crystal & symmetry & system & experiment & theory & remark & highest-frequency Γ mode without LO–TO splitting [1/cm] \\
\hline
γ-MoC & - & (0001) biaxial strain, ε = +1% & - & PBEsol & without LO-TO splitting & 600 \\
CsLiMgTe2 & C2/m & - & - & PBEsol & without LO-TO splitting & 332 \\
barium strontium zinc arsenide (BaSrZnAs$_{2}$) & Cmc2$_{1}$, No. 36 & - & - & PET-OMat-S (machine-learned potential) & without LO-TO splitting & 178 \\
MgSiAs$_{2}$ & Pna2$_{1}$, No. 33 & - & - & PET-MAD-S 1.6 (machine-learned potential) & without LO-TO splitting & 400 \\
cadmium mercury zinc selenide (Cd$_{2}$HgZnSe$_{4}$) & Amm2, No. 38 & - & - & PET-OMAD-S (machine-learned potential) & without LO-TO splitting & 194 \\
SiGe7 & P-4m2 & - & - & r2SCAN & without LO-TO splitting & 399 \\
strontium lead sulfide (SrPb$_{5}$S$_{6}$) & C2/m, No. 12 & - & - & PBEsol & without LO-TO splitting & 235 \\
Y2NiAg & Amm2 & - & - & HSE06 & without LO-TO splitting & 190 \\
Mg-Pt-In compound Mg$_{3}$Pt$_{2}$In & P4/mmm, No. 123 & - & - & HSE06 & without LO-TO splitting & 310 \\
tantalum oxide (Ta$_{6}$O) & C2/m, No. 12 & (001) biaxial strain, ε = +1.2% & - & r2SCAN & without LO-TO splitting & 640 \\
B2 YMg & Pm$\bar{3}$m, No. 221 & - & - & LDA & without LO-TO splitting & 234 \\
TaGaSeCl4 & C2 & -3% uniaxial strain along [100] & - & rVV10 & without LO-TO splitting & 347 \\
sodium mercury oxide (Na$_{2}$HgO$_{2}$) & I4/mmm, No. 139 & - & - & PBEsol & without LO-TO splitting & 622 \\
In$_{2}$CdGeAs$_{4}$ & I$\bar{4}$2m, No. 121 & - & - & PBEsol & without LO-TO splitting & 250 \\
Sr2IrCuN2 & Pmmm & - & - & HSE06 & without LO-TO splitting & 872 \\
BaSn2 & P-3m1 & - & - & HSE12s & without LO-TO splitting & 161 \\
GaSbNAs & Pmn2$_{1}$, No. 31 & - & - & r2SCAN & without LO-TO splitting & 550 \\
MgNbRuNi & F-43m & - & - & PBEsol & without LO-TO splitting & 327 \\
Al2Te3 & I41md & - & - & PBEsol & without LO-TO splitting & 389 \\
tungsten vanadium oxide (WVO$_{4}$) & Imm2, No. 44 & - & - & r2SCAN & doubtful; without LO-TO splitting & 851 \\
Rh-Cu-Al compound Rh$_{4}$CuAl$_{5}$ & P$\bar{6}$m2, No. 187 & - & - & HSE06 & without LO-TO splitting & 376 \\
ordered Cd$_{0.5}$Zn$_{0.5}$Te & Pmm2, No. 25 & - & - & PBEsol & without LO-TO splitting & 188 \\
silver zinc lead sulfide (Ag$_{2}$ZnPbS$_{4}$) & I$\bar{4}$, No. 82 & - & - & PBEsol+D3(BJ) & without LO-TO splitting & 317 \\
Heusler VGaFe$_{2}$ & - & (001) biaxial strain, ε = -0.75% & - & PBEsol & without LO-TO splitting & 314 \\
Cs3RbLi2P2 & Pm, #6 & +1.5% axial strain in the [100] direction & - & PBEsol & without LO-TO splitting & 500 \\
manganese palladium carbide (Mn$_{3}$PdC) & Pm$\bar{3}$m, No. 221 & - & - & r2SCAN & not the ground state; without LO-TO splitting & 549 \\
LaCuO2 & P63/mmc & -0.5% biaxial strain in the (0001) plane & unstrained LaCuO2 (3-layer polytype, R-3m): highest zone-centre phonon = 652 cm⁻¹ (powder, Raman) & r2SCAN & without LO-TO splitting & 715 \\
trigonal BaSi$_{2}$ & - & +1.5% biaxial strain parallel to (10$\bar{1}$0), zero out-of-plane strain & BaSi2 (orthorhombic, Pnma): highest zone-centre phonon = 486 cm⁻¹ (film, Raman microscopy) & r2SCAN & without LO-TO splitting & 389 \\
Al$_{3}$InAsSb$_{3}$ & R3m, No. 160 & - & - & r2SCAN & without LO-TO splitting & 358 \\
scandium indium nitride (ScInN) & R$\bar{3}$m, No. 166 & - & - & SevenNet-0 (machine-learned potential) & without LO-TO splitting & 572 \\
CoGeN2 & P63/mmc & - & - & PBEsol & without LO-TO splitting & 707 \\
Ni-Al-Sn compound NiAl$_{4}$Sn & P4/mmm, No. 123 & - & - & HSE06 & without LO-TO splitting & 346 \\